Within PET-OMAD-S (machine-learned potential), GePb₂Te₃ (space group P3̄m1) (P = 6 GPa) (remark: without LO-TO splitting) is found to have a highest zone-center phonon frequency of 163 cm⁻¹.
Within MACE-MPA-0 (machine-learned potential), PtCd₂In (space group P4/mmm) (remark: without LO-TO splitting) is found to have a highest zone-center phonon frequency of 147 cm⁻¹.
Within r2SCAN+D3(BJ), CdHe₂TiF₆ (space group Fm3̄m) (remark: without LO-TO splitting) is found to have a highest zone-center phonon frequency of 670 cm⁻¹.
RbNaZn₂P₂ (space group P4mm) was studied in DFT-r2SCAN (remark: without LO-TO splitting), where its highest zone-center phonon frequency equals 299 cm⁻¹.
Within HSE06+D3(BJ), MoReS₃Te (space group P3m1) (remark: without LO-TO splitting) is found to have a highest zone-center phonon frequency of 491 cm⁻¹.
4H-ZnS (uniaxial strain ε = +2% along [112̄0]) was studied in DFT-r2SCAN (remark: without LO-TO splitting), where its highest zone-center phonon frequency equals 338 cm⁻¹. Experimentally, unstrained ZnS (F-43m) has a highest zone-centre phonon of 278 cm⁻¹ (at 16 K, by Raman scattering).
Within DFT-PBEsol, Ca₂PdH₄ (space group I4/mmm) (remark: without LO-TO splitting) is found to have a highest zone-center phonon frequency of 1770 cm⁻¹.
MoNbCN (space group P2₁/m) was studied in DFT-PBEsol (remark: without LO-TO splitting), where its highest zone-center phonon frequency equals 711 cm⁻¹.
RuPSe (space group P21/c) (+1.5% biaxial strain in the (001) plane) was studied in DFT-r2SCAN (remark: without LO-TO splitting), where its highest zone-center phonon frequency equals 365 cm⁻¹.
Within DFT-r2SCAN, LiGaSSe (space group I2₁2₁2₁) (ε_biax = -2% in the (010) plane) (remark: without LO-TO splitting) is found to have a highest zone-center phonon frequency of 377 cm⁻¹.
Within DFT-PBEsol, CrCoNi₂ (space group P4/mmm) (remark: doubtful; without LO-TO splitting) is found to have a highest zone-center phonon frequency of 284 cm⁻¹.
Ca₂AlF₈ (space group C2/m) (under +4.5% shear between [100] and [010]) was studied in SevenNet-0 (machine-learned potential) (remark: without LO-TO splitting), where its highest zone-center phonon frequency equals 544 cm⁻¹.
Within DFT (LDA), cinnabar-type HgSe (space group P3221) (+3% biaxial strain in the (11-20) plane) (remark: without LO-TO splitting) is found to have a highest zone-center phonon frequency of 208 cm⁻¹. Experimentally, unstrained HgSe (F-43m) has a highest zone-centre phonon of 132 cm⁻¹ (far-infrared reflectivity).
TaAu₅ (space group C2/m) was studied in DFT-r2SCAN (remark: without LO-TO splitting), where its highest zone-center phonon frequency equals 158 cm⁻¹.
LaMo2Si2C (space group P4/mmm) was studied in DFT-PBEsol (remark: without LO-TO splitting), where its highest zone-center phonon frequency equals 550 cm⁻¹.
Pt₂Cu₃ (space group R3̄m) (ε_biax = +2.4% in the (0001) plane) was studied in SevenNet-l3i5 (machine-learned potential) (remark: without LO-TO splitting), where its highest zone-center phonon frequency equals 251 cm⁻¹.